Formula	Symmetry	Method	Remark	Result	measured
pyrite-type cobalt diselenide	-	PBE0	-	formation enthalpy -0.40 eV atom⁻¹	formation enthalpy = -105.5 kJ/mol (298.15 K, selected mean of calorimetric and electrochemical cell values)
Sr(N3)2	Fddd	HSE	-	calculated smallest direct gap 5.00 eV	-
β-K2SO4-type thallium selenate	-	r²SCAN	-	cell length a 8.003 angstrom; length of lattice vector b 5.867 angstrom; lattice parameter c 11.287 angstrom	a = 7.927, b = 6.086, c = 10.934 Å (291 K, diffraction, on the paper's own axes)
yttrium orthoaluminate perovskite	-	r²SCAN	-	optical permittivity ε_opt 3.84	electronic permittivity = 3.625 (orthorhombic distorted perovskite (Pbnm), single crystal, along b, 300 K, spectroscopic ellipsometry)
tetragonal strontium carbide	-	AM05	-	cell length a 4.078 angstrom; lattice parameter c 6.768 angstrom	a = 4.11, c = 6.68 Å (tetragonal)
C49 zirconium disilicide	-	LAK	-	atomic volume 17.1 Å3/atom	volume = 16.79 Å³/atom (diffraction)
SrAuSi3	I4mm	r2SCAN+D4	-	atomic volume 19.2 Å3/atom	-
α-arsenic telluride	C2/m	vdW-DF3-opt2	-	incompressibility 32 GPa	bulk modulus = 24 GPa (powder, high-pressure X-ray diffraction)
Cs₃Cu₂I₅	Pnma	r2SCANh	-	calculated band gap 3.66 eV	optical gap = 4.1 eV (300 K, lowest peak of the photoluminescence excitation spectrum)
orpiment (arsenic trisulfide)	P2₁/c	vdW-DF-cx	-	atomic volume 22.0 Å3/atom	volume = 23.38 Å³/atom (diffraction)
ruthenium dioxide	Pa3̄	GGA-PBEsol	-	isotropic shear modulus 161 GPa; isotropic modulus of elasticity E 412 GPa; aggregate Poisson's ratio 0.281; elastic modulus C11 504 GPa; elastic modulus C12 219 GPa; elastic modulus C13 219 GPa	-
KInSe₂	C2/c	GGA-PBEsol	-	atomic volume 31.5 Å3/atom	volume = 31.17 Å³/atom (diffraction)
La2S3	Pnma	r2SCAN+D4	-	longitudinal velocity of sound 4.99 km/s; transverse sound velocity v_t 2.69 km/s; T_D 305 K	Debye temperature = 317 K (α)
KTA (potassium titanyl arsenate)	-	PBE0	of the electrons alone, at long wavelengths	index of refraction 1.78; birefringence 0.0831	size of the birefringence = 0.0863 (at 1064 nm)
Tl3AsS4	Pnma	r²SCAN	-	calculated band gap 1.90 eV	band gap = 1.8 eV
L12 TaRh₃	-	HSEsol	-	atomic volume 13.9 Å3/atom	volume = 14.38 Å³/atom (diffraction)